Calculated properties

PBEsol with spin–orbit coupling gives cubic HfZr3N (No. 221) a λep of 0.49, a Σλ_ν/λ for the three lowest phonon branches (ν = 1–3) of 35 %, a SC transition temperature (Tc) of 1.0 K, an anisotropic Tc of 1.2 K, a McMillan Tc of 1.2 K and a Tc^AD of 1.2 K.

r2SCAN+U predicts that Sr2Mn3(HPO4)2(PO4)2 (P21/c) (at 300 K) has a median mean free path of heat carriers of 6.9 nm, a median group velocity of heat-carrying phonons of 2.6 km/s and a median relaxation time of heat-carrying phonons of 2.5 ps.

r2SCAN+rVV10 predicts that CrPSeS3 (C2/m) has an energy above the ground-state hull of 0.0 meV/atom, an atomization energy per atom of 3.78 eV atom⁻¹ and a crystallographic density Dx of 3.35 g/cm³.

r2SCAN with spin–orbit coupling gives electrons in Sr2SnTe3 (Immm) a thermoelectric power at 300 K and a carrier density of 1e+18 cm⁻³ of -493 uV/K, a thermoelectric power at 300 K and a carrier density of 1e+19 cm⁻³ of -297 uV/K, a thermoelectric power at 300 K and a carrier density of 1e+20 cm⁻³ of -112 uV/K and a thermoelectric power at 300 K and a carrier density of 1e+21 cm⁻³ of -23 uV/K.

DFT-r2SCAN gives CsNbN2 (Fd-3m) an E_form of -1.0 eV atom⁻¹.

r2SCAN+rVV10 gives orthorhombic Ba2MgBiAs (No. 36) a minimum magnesium–arsenic bond distance d_min of 2.73 Å, a minimum magnesium–bismuth bond distance d_min of 3.07 Å and a minimum barium–arsenic bond distance d_min of 3.21 Å.

DFT-r2SCAN predicts that antiperovskite Mg3AsN (Pm-3m) has a valence-band Fröhlich constant of 1.05, a polaron binding energy for holes of 46 meV, a polaron effective mass mp* (holes) of 0.71 m_0 and a mean longitudinal optical phonon energy of 43 meV.

r2SCAN+U gives Ca3Cr2Si3O12 garnet a maximum phonon frequency of 1003 cm-1, a centroid of the phonon DOS of 458 cm-1, a Debye characteristic temperature from the first moment of the phonon spectrum of 878 K, a largest frequency gap in the phonon band structure of 175 cm-1, a zero-point energy of 85.1 meV/atom and a specific heat at constant volume at 298 K of 0.674 J/(g K). In the lab, it shows a Debye temperature of 733 K (single crystal, from elastic constants, mean sound speed from measured single-crystal elastic constants).

HSE06 with spin–orbit coupling predicts that tetragonal Sr3SnTe4 (No. 123) has an intrinsic electron or hole concentration at 600 K of 1.2e+15 cm^-3 and an intrinsic electron or hole concentration at 900 K of 6.8e+16 cm^-3.

r2SCAN+U predicts that monoclinic ZnNiScO4 (No. 15) (absolute temperature 600 K) has a phonon frequency at 50% of cumulative κ_lat (grain size 100 nm) of 88 cm-1 and a phonon frequency at 90% of cumulative κ_lat (grain size 100 nm) of 243 cm-1.

HSE06 with spin–orbit coupling predicts that luzonite-type In0.75Ga0.25As (No. 215) has a S (undoped, 300 K) of -654 uV/K, a S (undoped, 600 K) of -314 uV/K and a S (undoped, 900 K) of -203 uV/K.

DFT-r2SCAN predicts that BiWSbO6 (C2) (remark: signs depend on the cell's orientation) has a piezoelectric charge constant (d14) of 15.9 pC/N, a piezoelectric charge constant (d16) of -16.4 pC/N, a piezoelectric charge constant (d21) of 10.9 pC/N, a piezoelectric charge constant (d22) of -45.7 pC/N, a piezoelectric charge constant (d23) of -13.6 pC/N and a piezoelectric charge constant (d25) of -6.9 pC/N.

r2SCAN with spin–orbit coupling gives monoclinic Sb2AsS2 (No. 12) (remark: The undoped crystal's own electrons and holes change the coefficient by 10 μV/K or more up to 10¹⁸ per cm³ at 600 K and up to 10¹⁹ at 900 K, and the second set's often at heavier doping and lower temperature too. Those values, of which some even have their sign reversed, hang on the gap, and on giving electrons and holes the same relaxation time. r2SCAN usually makes a gap too narrow. HSE06 gives these bands a gap of 0.59 eV) an undoped Seebeck coefficient α at 300 K (scattering rate ∝ DOS) of -155 uV/K, an undoped Seebeck coefficient α at 600 K (scattering rate ∝ DOS) of -75 uV/K and an undoped Seebeck coefficient α at 900 K (scattering rate ∝ DOS) of -51 uV/K.

DFT-r2SCAN predicts that tetragonal TiAu4 (No. 87) (absolute temperature 600 K) has a median mean free path of heat carriers of 5.2 nm, a median group velocity of heat-carrying phonons of 1.5 km/s and a median relaxation time of heat-carrying phonons of 3.0 ps.

HSE06 with spin–orbit coupling predicts that conduction-band electrons in orthorhombic HgCd2Te2Se (No. 36) has a thermoelectric power at 900 K and a carrier density of 1e+18 cm⁻³ of -314 uV/K and a thermoelectric power at 900 K and a carrier density of 1e+19 cm⁻³ of -146 uV/K.

DFT-r2SCAN gives ZnAl2Se4 (I-4) a combined compliance S11 + S12 (0 K) of 16.3 1/TPa, an elastic compliance constant s13 at T = 0 K of -8.11 1/TPa and an elastic compliance constant s33 at T = 0 K of 22.5 1/TPa.

r2SCAN and r2SCAN+rVV10 gives orthorhombic Mg2CdTeSe2 (No. 36) a largest linear electro-optic coefficient of 1.52 pm/V, a maximum n³r of 18.2 pm/V and a highest n³r normalized by the relative permittivity in the field direction of 2.20 pm/V.

r2SCAN with spin–orbit coupling gives electrons in DyAuPb (F-43m) (remark: The undoped crystal's own electrons and holes change the coefficient by 10 μV/K or more up to 10²⁰ per cm³ at 300 K, up to 10²⁰ at 600 K and up to 10²⁰ at 900 K, and the second set's often at heavier doping and lower temperature too. Those values hang on the overlap, and on giving electrons and holes the same relaxation time. r2SCAN can close a real gap. In the DFT code and without spin-orbit coupling, HSE06 gives these bands no gap) a thermoelectric power at 900 K and a carrier density of 1e+18 cm⁻³ of -59 uV/K, a thermoelectric power at 900 K and a carrier density of 1e+19 cm⁻³ of -63 uV/K, a thermoelectric power at 900 K and a carrier density of 1e+20 cm⁻³ of -90 uV/K and a thermoelectric power at 900 K and a carrier density of 1e+21 cm⁻³ of -106 uV/K.

r2SCAN+U and HSE06 gives K2FeCl5·H2O (Pnma) a strongest infrared line wavenumber of 3492 cm-1, an intensity of the strongest IR band of 3042 km/mol, a ΣI_IR of 6569 km/mol and a highest LO frequency of the IR-active modes of 3524 cm-1.

DFT-r2SCAN predicts that marcasite-type RuTe2 (Pnnm) (at 600 K) has a lattice thermal conductivity along the a axis of 11 W/(m K), a b-axis lattice thermal conductivity of 10 W/(m K) and a lattice thermal conductivity along the c axis of 13 W/(m K).

DFT-r2SCAN predicts that NbP (I41md) (at 300 K) has a 100 × F_cubic/F_harmonic at classical thermal displacements of 12, a percentage of the inverse lifetime of heat-carrying phonons due to four-phonon collisions of 2 and an off-diagonal contribution to lattice thermal conductivity in percent of 0.00.

DFT-r2SCAN predicts that orthorhombic SrCu2SiS4 (No. 23) (remark: has imaginary modes) has a high-frequency relative permittivity of 6.07, a RI of 2.46, an optical birefringence of 0.154, a reflectivity below the band gap of 0.179, an optical polarizability of 24.3 Å³ per formula unit and a highest LO frequency of the IR-active modes of 534 cm-1.

r2SCAN and PBEsol+U predicts that SrGaIrO5 (C2/c) has a strongest infrared line wavenumber of 583 cm-1, an intensity of the strongest IR band of 1661 km/mol, a ΣI_IR of 9736 km/mol and a highest LO frequency of the IR-active modes of 741 cm-1.

DFT-r2SCAN predicts that BaPtO3 (P63mc) has a square of the largest thickness-shear coupling factor k of 9.3 %, a maximum effective transverse piezoelectric coefficient e31,f of 0.81 C m⁻² and a maximum energy harvesting figure of merit of 4.4 GPa.

r2SCAN+U gives BaCo2(PO4)2 (P21/c) an average phonon frequency of the Ba atoms of 86 cm-1, an average phonon frequency of the Co atoms of 209 cm-1, an average phonon frequency of the P atoms of 638 cm-1 and an average phonon frequency of the O atoms of 493 cm-1.

DFT-r2SCAN gives tetragonal Ba2ZnGe2OS6 (No. 113) (remark: signs depend on the cell's orientation) a clamped-ion electro-optic coefficient r63 of 0.29 pm/V and a clamped-ion electro-optic coefficient r41 of 0.28 pm/V.

r2SCAN with spin–orbit coupling gives holes in Ca10(PO4)6Se (P-3) (remark: The holes are so heavy that they may hop rather than move in bands, which the calculation assumes) a thermoelectric power at 300 K and a carrier density of 1e+18 cm⁻³ of 686 uV/K, a thermoelectric power at 300 K and a carrier density of 1e+19 cm⁻³ of 487 uV/K, a thermoelectric power at 300 K and a carrier density of 1e+20 cm⁻³ of 287 uV/K and a thermoelectric power at 300 K and a carrier density of 1e+21 cm⁻³ of 72 uV/K.

r2SCAN+U predicts that tetragonal Mg6ZnMnO8 (No. 123) has a maximum phonon frequency of 657 cm-1, a highest LO phonon frequency at Γ of 652 cm-1, a centroid of the phonon DOS of 361 cm-1, a Debye characteristic temperature from the first moment of the phonon spectrum of 692 K, a largest frequency gap in the phonon band structure of 0 cm-1 and a zero-point energy of 67.1 meV/atom.

HSE06 with spin–orbit coupling gives hole-type charge carriers in tetragonal YCuOS (No. 129) a (PF/τ)_max (300 K) of 14 ×10¹⁰ W/(m K² s), a (PF/τ)_max (600 K) of 30 ×10¹⁰ W/(m K² s) and a (PF/τ)_max (900 K) of 44 ×10¹⁰ W/(m K² s).

HSE06 with spin–orbit coupling gives conduction-band electrons in rhombohedral zinc zirconate (No. 167) a thermoelectric power at 900 K and a carrier density of 1e+18 cm⁻³ of -555 uV/K, a thermoelectric power at 900 K and a carrier density of 1e+19 cm⁻³ of -359 uV/K, a thermoelectric power at 900 K and a carrier density of 1e+20 cm⁻³ of -180 uV/K and a thermoelectric power at 900 K and a carrier density of 1e+21 cm⁻³ of -109 uV/K.

DFT-r2SCAN predicts that tetragonal Rb2PtH4 (No. 136) (remark: without LO-TO splitting) has a highest Γ-point phonon frequency of 2074 cm-1.

HSE06 with spin–orbit coupling gives hole-type charge carriers in monoclinic K2(HCO3)F·H2O (No. 11) (remark: The holes are so heavy that they may hop rather than move in bands, which the calculation assumes) a thermoelectric power at 300 K and a carrier density of 1e+18 cm⁻³ of 819 uV/K, a thermoelectric power at 300 K and a carrier density of 1e+19 cm⁻³ of 621 uV/K, a thermoelectric power at 300 K and a carrier density of 1e+20 cm⁻³ of 422 uV/K and a thermoelectric power at 300 K and a carrier density of 1e+21 cm⁻³ of 218 uV/K.